Simulation summary

PW91 gives MgCu2-type SrAl<sub>2</sub> (space group Fd-3m) a volume of 23.7 Å³/atom.
DFT (LDA) gives triclinic LaB<sub>2</sub>O<sub>4</sub>Cl (space group P-1) (remark: doubtful) a hole mass (harmonic mean over directions) of 2.434 m_e.
LAK predicts that monoclinic ZrTiTa<sub>4</sub>Si<sub>12</sub> (space group P2) has a density of states within about 0.4 eV of the Fermi level of 0.233 states/eV per atom.
When BaS2 (C2/c) is measured, the band gap is 2.7 eV (film, 295 K, optical transmission). PBE+D3(BJ) gives tetragonal BaS<sub>2</sub> (space group I4/mmm) a theoretical band gap of 1.32 eV.